Task: estimate the PBEsol result for ordered Ta0.25Nb0.75 (space group Fm-3m).
Answer: density ρ 10.89 g/cc, average distance from each atom to its closest neighbor 2.834 Å, a 6.545 Å, mean separation ⟨d⟩ between niobium and its 8 closest neighbors 2.834 Å and mean separation ⟨d⟩ between tantalum and its 8 closest neighbors 2.834 Å

Q: What does r2SCAN give for LaPd2As2 (space group I4/mmm)?
A: The density ρ is 8.510 g/cc, the average distance from each atom to its closest neighbor is 2.689 Å, the a is 4.333 Å, the c-axis length is 10.43 Å and the mean As-site bond distance (CN = 5) is 2.545 Å.

Q: What does PBEsol give for HfTiC2 (space group P4/nmm)?
A: The density ρ is 9.327 g/cc, the average distance from each atom to its closest neighbor is 2.158 Å, the a is 3.167 Å, the c-axis length is 8.891 Å and the mean Ti-site bond distance (CN = 6) is 2.210 Å.

Q: What does PBEsol give for NiAs-type BiNi (space group P63/mmc)?
A: The density ρ is 11.78 g/cc, the average distance from each atom to its closest neighbor is 2.642 Å, the a is 4.105 Å, the c-axis length is 5.169 Å and the mean Bi-site bond distance (CN = 6) is 2.700 Å.
As measured, it has a = 4.08, c = 5.36 Å (NiAs type (B8)).

Task: estimate the PBEsol result for rock-salt KCl (space group Fm-3m).
Answer: density ρ 2.029 g/cc, average distance from each atom to its closest neighbor 3.124 Å, a 6.249 Å and mean Cl-site bond distance (CN = 6) 3.124 Å
As measured, it has a density of 1.99 g/cm³ (sylvite, specific gravity) and a = 6.293 Å (sylvite, rock salt, 298 K, X-ray diffraction).

Task: estimate the PBEsol result for AuGa2 (space group Fm-3m).
Answer: density ρ 9.915 g/cc, average distance from each atom to its closest neighbor 2.635 Å, a 6.085 Å and mean Ga-site bond distance (CN = 4) 2.635 Å
In the lab, it shows a = 6.06 Å (C1 (fluorite or antifluorite type)).

Q: What does PBEsol give for ordered GaP0.5Sb0.5 (space group R-3m)?
A: The density ρ is 6.162 g/cc, the average distance from each atom to its closest neighbor is 2.623 Å, the a is 3.673 Å, the c-axis length is 20.22 Å and the mean Ga-site bond distance (CN = 6) is 2.720 Å.

Task: estimate the PBEsol result for cubic BaF2 (space group Fm-3m).
Answer: density ρ 4.972 g/cc, average distance from each atom to its closest neighbor 2.669 Å, a 6.164 Å and mean Ba-site bond distance (CN = 8) 2.669 Å
In the lab, it shows a density of 4.884 g/cm³ (cubic, single crystal, 293 K) and a = 6.19 Å.

Task: estimate the PBEsol result for ordered Sr2.5Ca0.5NBi (space group I4/mmm).
Answer: density ρ 5.694 g/cc, average distance from each atom to its closest neighbor 2.747 Å, a 7.323 Å, c-axis length 10.05 Å, mean separation ⟨d⟩ between calcium and its 2 closest neighbors 2.433 Å and mean separation ⟨d⟩ between strontium and its 2 closest neighbors 2.591 Å

Q: What does PBEsol give for NNbRu (space group P4/nmm)?
A: The density ρ is 9.274 g/cc, the average distance from each atom to its closest neighbor is 2.035 Å, the a is 2.973 Å, the c-axis length is 8.425 Å and the mean Ru-site bond distance (CN = 5) is 2.136 Å.

Task: estimate the PBEsol result for GaSb-I (ε_biax = +1.5% in the (110) plane).
Answer: density ρ 5.468 g/cc, average distance from each atom to its closest neighbor 2.655 Å, minimum first-shell coordination distance d_min of Sb 2.655 Å and largest Sb–ligand distance in the first coordination shell 2.672 Å
As measured, unstrained GaSb (F-43m) has a density of 5.61 g/cm³ (300 K).

Task: estimate the PBEsol result for BeK4Sb2 (space group R-3m).
Answer: density ρ 2.456 g/cc, average distance from each atom to its closest neighbor 2.998 Å, a 5.880 Å, c-axis length 27.70 Å and mean first-shell distance at the Sb site 2.274 Å

Task: estimate the PBEsol result for AgAl (space group P-3m1).
Answer: density ρ 6.859 g/cc, average distance from each atom to its closest neighbor 2.728 Å, a 2.920 Å, c-axis length 8.846 Å and mean Ag-site bond distance (CN = 12) 2.868 Å

Q: What does PBEsol give for α-quartz O2Si?
A: The density ρ is 2.578 g/cc, the average distance from each atom to its closest neighbor is 1.621 Å, the a is 4.958 Å, the c-axis length is 5.453 Å and the minimum distance from Si to any other atom is 1.621 Å.
In the lab, O2Si (P3121) shows a density of 2.651 g/cm³ (quartz, single crystal, trigonal 32) and a = 4.9, c = 5.39 Å (α quartz, 298 K).

Task: estimate the PBEsol result for β1-AlCu3 (space group Fm-3m) (ε_biax = +2.4% in the (001) plane).
Answer: density ρ 7.499 g/cc, average distance from each atom to its closest neighbor 2.504 Å, minimum first-shell coordination distance d_min of Cu 2.504 Å, largest Cu–ligand distance in the first coordination shell 2.504 Å and strain perpendicular to the (001) plane -4.197 %

Task: estimate the PBEsol result for ClLaS (space group P4/nmm).
Answer: density ρ 5.001 g/cc, average distance from each atom to its closest neighbor 2.871 Å, a 4.252 Å, c-axis length 7.582 Å and mean Cl-site bond distance (CN = 12) 3.132 Å
Measurements on ClLaS (orthorhombic, α-CeSI type, Pbca) find a density of 4.16 g/cm³ (X-ray density, X-ray powder diffraction).

Task: estimate the PBEsol result for CsCl-type HfRu.
Answer: density ρ 14.04 g/cc, average distance from each atom to its closest neighbor 2.780 Å, a 3.210 Å and mean Hf-site bond distance (CN = 8) 2.780 Å
As measured, it has a = 3.225 Å (diffraction).

Q: What does PBEsol give for hexagonal Na3P (space group P63/mmc)?
A: The density ρ is 1.800 g/cc, the average distance from each atom to its closest neighbor is 2.869 Å, the a is 4.926 Å, the c-axis length is 8.774 Å and the mean first-shell distance at the Na site is 3.134 Å.
Experimentally, it has a density of 1.74 g/cm³ and a = 4.99 Å (Na3As type).

Q: What does PBEsol give for N4NbTiZr2 (space group P4/mmm)?
A: The density ρ is 7.213 g/cc, the average distance from each atom to its closest neighbor is 2.218 Å, the a is 4.436 Å, the c-axis length is 4.436 Å and the mean Nb-site bond distance (CN = 6) is 2.218 Å.

Task: estimate the PBEsol result for Heusler AlCu2Zr.
Answer: density ρ 6.918 g/cc, average distance from each atom to its closest neighbor 2.674 Å, a 6.176 Å and mean Cu-site bond distance (CN = 8) 2.674 Å
Experiment gives it a = 6.215 Å (Cu2MnAl type).

Q: What does PBEsol give for NbW (space group P4/nmm) (2/2 superlattice)?
A: The density ρ is 13.96 g/cc, the average distance from each atom to its closest neighbor is 2.759 Å, the a is 3.197 Å, the c-axis length is 6.445 Å, the mean separation ⟨d⟩ between niobium and its 8 closest neighbors is 2.793 Å and the mean separation ⟨d⟩ between tungsten and its 8 closest neighbors is 2.759 Å.

Task: estimate the PBEsol result for Rb3W (space group Fm-3m).
Answer: density ρ 4.532 g/cc, average distance from each atom to its closest neighbor 3.742 Å, a 8.641 Å, mean separation ⟨d⟩ between rubidium and its 8 closest neighbors 3.742 Å and mean separation ⟨d⟩ between tungsten and its 8 closest neighbors 3.742 Å

Task: estimate the r2SCAN result for rock-salt BaS (space group Fm-3m) (+1% biaxial strain in the (001) plane).
Answer: density ρ 4.179 g/cc, average distance from each atom to its closest neighbor 3.199 Å, minimum first-shell coordination distance d_min of Ba 3.199 Å, largest Ba–ligand distance in the first coordination shell 3.243 Å and strain perpendicular to the (001) plane -0.353 %
Measurements on unstrained BaS (halite type, Fm-3m) find a density of 4.38 g/cm³.

Q: What does PBEsol give for Be2C (space group Fm-3m) (+1.5% biaxial strain in the (001) plane)?
A: The density ρ is 2.411 g/cc, the average distance from each atom to its closest neighbor is 1.887 Å, the minimum first-shell coordination distance d_min of Be is 1.887 Å, the largest Be–ligand distance in the first coordination shell is 1.887 Å and the strain perpendicular to the (001) plane is -0.087 %.
Measurements on unstrained Be2C (Fm-3m) find a density of 2.44 g/cm³ (X-ray).